1. monoclinic Ga2O6SiSr [C2/c]: DFT (r2SCAN) (remark: has imaginary modes; without LO-TO splitting) highest optical phonon frequency at Γ 1054 cm⁻¹
2. Ni19Ge12 [C2]: DFT (r2SCAN) (remark: without LO-TO splitting) highest optical phonon frequency at Γ 326 cm⁻¹
3. cubic cuprous oxide (Cu2O) [Fd-3m]: DFT (r2SCAN) (remark: has imaginary modes; without LO-TO splitting) highest optical phonon frequency at Γ 690 cm⁻¹; vs experiment: Cu2O (Pn-3m): highest zone-centre phonon = 79 meV (Γ4- (Γ15-) mode)
4. rhombohedral Ga2MgO6Sn [R3]: DFT (r2SCAN) (remark: without LO-TO splitting) highest optical phonon frequency at Γ 676 cm⁻¹
5. tetragonal SeTa2 [P4/nmm]: r²SCAN+rVV10 (remark: without LO-TO splitting) highest optical phonon frequency at Γ 217 cm⁻¹
6. rhombohedral Ag3CuF8 [R-3m]: DFT (r2SCAN) (remark: without LO-TO splitting) highest optical phonon frequency at Γ 478 cm⁻¹
7. double perovskite EuO6SbSr2: DFT (r2SCAN) (remark: without LO-TO splitting) highest optical phonon frequency at Γ 715 cm⁻¹
8. CsMgF3 [Pm-3m]: DFT (r2SCAN) (remark: without LO-TO splitting) highest optical phonon frequency at Γ 303 cm⁻¹
9. monoclinic CrMgO7P2 [C2]: r²SCAN+U (remark: without LO-TO splitting) highest optical phonon frequency at Γ 1172 cm⁻¹
10. tetragonal CoF6MnNi [P42nm]: r²SCAN+U (remark: without LO-TO splitting) highest optical phonon frequency at Γ 510 cm⁻¹
11. orthorhombic FNiSb [Pmmn]: DFT (r2SCAN) (remark: has imaginary modes; without LO-TO splitting) highest optical phonon frequency at Γ 375 cm⁻¹
12. tetragonal CuInSe4Sn [I-4]: r²SCAN+rVV10 (remark: without LO-TO splitting) highest optical phonon frequency at Γ 229 cm⁻¹
13. monoclinic AsP5 [Cm]: r²SCAN+rVV10 (remark: without LO-TO splitting) highest optical phonon frequency at Γ 478 cm⁻¹
14. tetragonal cadmium oxide (CdO) [I4/mcm]: DFT (r2SCAN) (remark: without LO-TO splitting) highest optical phonon frequency at Γ 502 cm⁻¹; vs experiment: CdO (rocksalt, Fm-3m): highest zone-centre phonon = 262 cm⁻¹ (infrared measurements)
15. Sr2AuAs [Fm-3m]: r²SCAN+rVV10 (remark: without LO-TO splitting) highest optical phonon frequency at Γ 130 cm⁻¹
16. koechlinite (Bi2MoO6): DFT (r2SCAN) (remark: without LO-TO splitting) highest optical phonon frequency at Γ 947 cm⁻¹; vs experiment: highest zone-centre phonon = 853 cm⁻¹ (gamma, powder, Raman)
17. rhombohedral F12OTl2Zr3 [R-3m]: DFT (r2SCAN) (remark: without LO-TO splitting) highest optical phonon frequency at Γ 658 cm⁻¹
18. hexagonal PRuTi [P-62m]: DFT (r2SCAN) (remark: without LO-TO splitting) highest optical phonon frequency at Γ 408 cm⁻¹
19. cubic ordered Mg0.75Zn0.25S [P-43m]: DFT (r2SCAN) (remark: without LO-TO splitting) highest optical phonon frequency at Γ 345 cm⁻¹
20. LaGe5 [Immm]: DFT (r2SCAN) (remark: without LO-TO splitting) highest optical phonon frequency at Γ 221 cm⁻¹
21. LaAuO2 [Immm]: DFT (r2SCAN) (remark: without LO-TO splitting) highest optical phonon frequency at Γ 630 cm⁻¹
22. monoclinic AuBr2I3Rb6 [C2/m]: r²SCAN+rVV10 (remark: without LO-TO splitting) highest optical phonon frequency at Γ 95 cm⁻¹
23. tetragonal CdHg2MgTe4 [I-42m]: r²SCAN+rVV10 (remark: without LO-TO splitting) highest optical phonon frequency at Γ 250 cm⁻¹
24. orthorhombic ordered BaTe0.2Se0.8 [Immm]: r²SCAN+rVV10 (remark: without LO-TO splitting) highest optical phonon frequency at Γ 151 cm⁻¹